Simulation summary

| Compound | Symmetry | System | measured | Functional | Remark | Result |
|---|---|---|---|---|---|---|
| tetragonal Cs2PdI6 | I4/mmm, No. 139 | +0.5% biaxial strain in the (001) plane | - | PBEsol | - | energy relative to the unstrained cell 0.183 meV/atom; mean in-plane stress, positive in tension 0.165 GPa |
| HfPt3Se8 | - | two-dimensional crystal, +2.4% biaxial strain in its plane | - | optB86b-vdW | - | ionization energy 5.6 eV |
| hexagonal CaIn2AsP | P63mc, No. 186 | - | - | LAK | doubtful: it includes the strain energy of another functional's geometry | formation energy -0.8 eV per atom |
| chalcopyrite ZnSiAs2 | I-42d, No. 122 | - | - | PBEsol | - | hole mass (harmonic mean over directions) 0.145 m_e |
| orthorhombic Ga2In3P5 | Imm2, No. 44 | - | - | MACE-MPA-0 (machine-learned potential) | - | bulk modulus 73 GPa |
| Ta2O5 | Pbam | - | Ta2O5 (Pmmm): volume 12.73 Å³/atom (diffraction) | MACE-MPA-0 (machine-learned potential) | doubtful: it relaxed to a cell whose proportions differ from the given one's by over 8% | volume 17 Å³ per atom |
| Ta4CN3 | R-3m | at 5 GPa | - | CHGNet 0.3.0 (machine-learned potential) | - | volume 11 Å³ per atom |
| orthorhombic HfWO5 | Pmn21, No. 31 | +2% biaxial strain in the (100) plane, other dimensions held | - | PBE | - | electron effective mass 0.86 electron masses |
| NiAuSn8 | C222 | +4.5% uniaxial strain along [001] | - | PBEsol | - | density of states within about 0.2 eV of the Fermi level 0.431 states/eV per atom |
| tetragonal In2YAlN4 | I-4, No. 82 | - | - | r2SCAN | - | theoretical band gap 1.5 eV |
| tetragonal Ba2ScTaO6 | P4/mmm, No. 123 | - | - | AM05 | - | electron effective mass 0.43 electron masses |
| tetragonal BaPb2Sn3O9 | P4/mmm, No. 123 | +2% biaxial strain in the (001) plane | - | PBEsol | - | theoretical band gap 0.3 eV |
| BaSnO2 | Pma2 | - | - | PBEsol | - | theoretical band gap 1.7 eV |
| monoclinic Zr2TiGeO8 | Cm, No. 8 | at 15 GPa | - | r2SCAN | - | theoretical smallest direct gap 4.073 eV |
| hexagonal WCrP2I2 | P-6m2, No. 187 | on the lattice of WMoP2I2 | - | LDA | doubtful | density of states within about 0.2 eV of the Fermi level 0.600 states/eV per atom |
| Sn2PtSe6 | P-3m1 | -1.2% uniaxial strain along [11-20] | - | PBE+D3(BJ) | - | lattice constant a 3.816 Å; lattice constant c 16.80 Å; density 7.157 g/cm³; mean distance to the nearest neighbour 2.654 Å; shortest distance from Sn to its first shell of neighbours 2.714 Å; longest distance from Sn to its first shell of neighbours 2.730 Å |
| defect chalcopyrite ZnGa2S4 | - | - | - | PBEsol+D3 | - | theoretical smallest direct gap 2.527 eV |
| monoclinic Mo2SSe2Te | P21/m, No. 11 | +2.4% biaxial strain in the (001) plane, other dimensions held | - | LAK | - | hole mass (harmonic mean over directions) 0.955 m_e |
| trigonal As2PI | P3m1, No. 156 | - | - | PBE+D3(BJ) | - | density 5.624 g/cm³; mean distance to the nearest neighbour 2.655 Å; lattice constant a 3.689 Å; lattice constant c 23.13 Å; mean distance from the I site to its first shell of neighbours 3.191 Å |
| tetragonal YH2F | P4/mmm, No. 123 | - | - | vdW-DF-C09 | - | theoretical band gap 2.4 eV |
| rhombohedral InGa2AlO6 | R3, No. 146 | +1% biaxial strain in the (0001) plane | - | PBE0@PBE | - | theoretical smallest direct gap 4.631 eV |
| AlAs | - | +2.25% biaxial strain in the (001) plane | unstrained AlAs (F-43m): smallest direct gap 3.02 eV (at room temperature) | HSE06@PBE | - | theoretical smallest direct gap 2.429 eV |
| trigonal ScSnGeSbSe5 | P3m1, No. 156 | - | - | r2SCAN0 | - | theoretical band gap 1.5 eV |
| monoclinic InAl3P4 | Pm, No. 6 | at 1 GPa | - | PBE+D4 | - | theoretical band gap 1.6 eV |
| orthorhombic Ni5AuSn2 | Amm2, No. 38 | - | - | PBEsol | - | lattice constant a 4.305 Å; lattice constant b 5.481 Å; lattice constant c 9.111 Å; density 11.24 g/cm³; mean distance to the nearest neighbour 2.571 Å; shortest distance from Ni to its first shell of neighbours 2.560 Å |
| GaSb | - | - | - | PBE | - | volume 30 Å³ per atom |
| monoclinic Mn2SiGe | P21, No. 4 | - | - | r2SCAN | - | density of states within about 0.2 eV of the Fermi level 0.298 states/eV per atom; spin polarisation near the Fermi level -47.16 %; largest spin moment on one atom 2.286 μB |
| NaBiRu2O6 | R3 | - | - | MACE-MPA-0 (machine-learned potential) | - | lowest optical phonon at the zone centre (negative if imaginary) 106.6 cm⁻¹ |
| trigonal Sn2Si6CGe7 | P3m1, No. 156 | - | - | PBE | - | density of states within about 0.4 eV of the Fermi level 0.136 states/eV per atom |
| tetragonal W3MoO12 | P4, No. 75 | - | - | LDA | - | theoretical smallest direct gap 0.356 eV |
| orthorhombic Sc3AlN4 | Cmmm, No. 65 | +1.6% biaxial strain in the (001) plane, other dimensions held | - | PBEsol | - | energy relative to the unstrained cell 8.299 meV/atom; mean in-plane stress, positive in tension 7.995 GPa |
| VNiSi | F-43m | - | - | PBE | - | elastic constant C12 129.9 GPa; elastic constant C44 86.01 GPa; largest spin moment on one atom 0.807 μB; Poisson's ratio (Hill average) 0.311; longitudinal speed of sound in a polycrystal 6.895 km/s; transverse speed of sound in a polycrystal 3.613 km/s |